HSE06 gives the Al<sub>2</sub>NP (11-20) surface (R3m, no. 160) (5.2 Å thick) a computed band gap of 1.70 eV.

r2SCAN predicts that Bi<sub>4</sub>SSb<sub>2</sub>Te<sub>8</sub> (C2/m, no. 12) has a hole mass (harmonic mean over directions) of 0.162 m_e.

r2SCAN gives ordered W<sub>0.5</sub>Mo<sub>0.5</sub>N (P3m1, no. 156) a density of states within about 0.4 eV of the Fermi level of 0.352 states/eV per atom.

PBEsol gives V<sub>Ni</sub>[0] (6-fold site) in CaCu5-type LaNi<sub>5</sub> (P6/mmm, no. 191) (supercell size: 36 atoms, chemical potential limit: La-rich) a formation energy of 0.57 eV.

PBEsol predicts that the cubic Mg<sub>2</sub>Sn (111) surface (3.9 Å thick) has a surface energy of 0.57 J/m².

LAK predicts that the zinc-blende AlAs (110) surface (22.3 Å thick) has a computed band gap of 1.59 eV. In experiments on bulk AlAs (F-43m), the band gap is 2.17 eV (300 K).

SevenNet-l3i5 (machine-learned potential) gives the η-AuSn<sub>4</sub> (001) surface (Ccce, no. 68) (10.0 Å thick) a surface energy of 0.29 J/m².

LDA predicts that the Al<sub>4</sub>AuPd (11-20) surface (R-3m, no. 166) (4.2 Å thick) has a computed band gap of 0.00 eV.

PBEsol gives As<sub>Se</sub> in pyrite-type Se<sub>2</sub>Zn (Pa-3, no. 205) (1 out of 16) a computed widest gap near the Fermi level of 0.537 eV and a computed gap between filled and empty levels of 0.000 eV.

r2SCAN+D3(BJ) gives a 2D sheet of ILaO (P4/nmm, no. 129) (1L) an electron affinity of 2.93 eV.

r2SCAN predicts that Ni<sub>Pt</sub>[0] in IrNi<sub>2</sub>PtSi<sub>4</sub> (Pm, no. 6) (simulation box of 32 atoms) has a density of states within about 0.4 eV of the Fermi level of 0.249 states/eV per atom.

PBE gives a (001)-oriented film of HfNi (with a thickness of about 10 Å) a work function of 4.03 eV.

PBE gives Pd<sub>Co</sub> in AgAl<sub>4</sub>Co (R-3m, no. 166) (1 out of 4) a lattice constant a of 4.165 Å, a lattice constant c of 20.78 Å, a mean distance from the doped site to its 8 nearest neighbours of 2.574 Å and a change in volume per atom of 1.755 %.

r2SCAN gives V<sub>Ni</sub>[0] (site 2 of 3) in CoNi<sub>3</sub>Si<sub>4</sub> (Pm, no. 6) (simulation box of 32 atoms) a density of states within about 0.4 eV of the Fermi level of 0.270 states/eV per atom.

LDA predicts that a neutral H interstitial in PdPTe (Cm) (24-atom cell) has a density of states within about 0.4 eV of the Fermi level of 0.391 states/eV per atom.

PBE+D3(BJ) gives a 2D sheet of 2H-S<sub>2</sub>Ta (thickness of 2 layers) a cleavage energy of 0.55 J/m².

r2SCAN predicts that V<sub>In</sub>[0] (site 1 of 4) in ordered In<sub>0.8</sub>Ga<sub>0.2</sub>As (Cm, no. 8) (relative to the pure elements, supercell of 30 atoms) (remark: doubtful) has a formation energy of 3.69 eV.

r2SCAN gives the (100) surface of HfO2 (Pca21) (10.4 Å film) (remark: doubtful: the cells may differ in a second way, such as a distortion that only some of them made, so their differences needn't come from the stated change) a computed smallest direct gap of 4.634 eV. In experiments on bulk HfO2 (phase not stated), the smallest direct gap is 5.9 eV.

PBE predicts that Ti<sub>Sc</sub>[0] in N<sub>4</sub>Sc<sub>3</sub>Ti (Pm-3m, no. 221) (simulation box of 32 atoms) has a density of states within about 0.4 eV of the Fermi level of 0.202 states/eV per atom.

LDA predicts that sphalerite-type CdTe has a volume of 33.1 Å³ per atom. As measured, it has a volume of 34.01 Å³/atom (diffraction).

PBE+D3 gives the beta-Ga<sub>2</sub>O<sub>3</sub> (100) surface (C2/m, no. 12) (18.2 Å thick) an ionization energy of 6.97 eV.

r2SCAN predicts that the MnSe<sub>5</sub>Zn<sub>4</sub> (11-20) surface (R3m, no. 160) (6.1 Å thick) has an ionization energy of 5.49 eV.

r2SCAN predicts that Cd<sub>Al</sub> (next to 10 Al and 2 Ni) in Al<sub>3</sub>Ni (Cmmm, no. 65) (1 out of 24) has a substitution energy of 1.13 eV.

r2SCAN+rVV10 gives a 2D sheet of BrOTi (Pmmn, no. 59) (1L) a work function of 4.84 eV.

rev-vdW-DF2 predicts that a 2D sheet of BrIn (Cmcm, no. 63) (thickness of 2 layers) has a computed band gap of 1.48 eV. In experiments on bulk BrIn (Cmcm), the band gap is 2.13 eV (single crystal, 2 K, wavelength-modulated absorption).

PBE0@PBE predicts that the (010) facet of sinoite (N<sub>2</sub>OSi<sub>2</sub>) (11.0 Å thick) has a computed band gap of 5.37 eV.

LDA predicts that the NTi<sub>2</sub> (001) surface (I4<sub>1</sub>/amd, no. 141) (10.9 Å thick) has a work function of 3.80 eV.

PBE gives Se<sub>S</sub> in a sheet of GaS (1 out of 18) (remark: doubtful: it includes the strain energy of another functional's geometry) a substitution energy of 0.21 eV.

r2SCAN+rVV10 predicts that In<sub>Al</sub> (next to 6 Al, 2 Cu and 4 W) in Al<sub>5</sub>CuW<sub>2</sub> (P4/mmm, no. 123) (1 out of 20) has a density of states within about 0.4 eV of the Fermi level of 0.122 states/eV per atom.

revTPSS predicts that As<sub>2</sub>CuNiSr (F222, no. 22) has a computed band gap of 0.00 eV.

SevenNet-l3i5 (machine-learned potential) gives Cl<sub>N</sub> in CN<sub>2</sub>Zr<sub>3</sub> (I4/mmm, no. 139) (1 out of 10) a substitution energy of 2.24 eV.

PBEsol gives Na<sub>i</sub>[0] in C<sub>2</sub>Na<sub>2</sub>Pt (P-3m1, no. 164) (relative to the pure elements, supercell of 30 atoms) (remark: doubtful: it includes the strain energy of another functional's geometry) a formation energy of -0.47 eV.